Computed values

cubic Zn7Co8RuSb8 (Fm-3m) was studied in DFT (PBE), where its cell length a equals 11.62 Å.
Within DFT (r2SCAN), B2 RhFe (Pm-3m) is found to have a mean atomic volume of 13.4 Å³ per atom. Experiment gives it a volume of 13.41 Å³/atom (diffraction).
orthorhombic Sn2In3Pt3 (Pmm2) was studied in revPBE (remark: doubtful: it includes the strain energy of another functional's geometry), where its formation energy equals -0.20 eV per atom.
B2 AlIr was studied in DFT (PBE), where its electronic density of states near the Fermi level (within about 0.2 eV) equals 0.248 states/eV per atom, its shear modulus (VRH average) equals 91.50 GPa, its modulus of elasticity (Hill average) equals 242.6 GPa, its single-crystal elastic constant C11 equals 306.7 GPa, its single-crystal elastic constant C12 equals 194.2 GPa and its single-crystal elastic constant C44 equals 126.8 GPa.
Within PET-OMAD-S (machine-learned potential), tetragonal ZrMoCN (P4/mmm) is found to have a formation energy of -0.86 eV per atom.
Within DFT (PBEsol), a two-dimensional (2D) nanosheet of ReMoS4 is found to have a WF of 4.51 eV.
Within DFT (r2SCAN), Zr3SiO8 (Pmmm) is found to have a formation energy of -3.15 eV per atom.
Within PBE+U, monoclinic Mn2P3O10 (P21/m) is found to have a maximum local spin moment of 4.380 μ_B.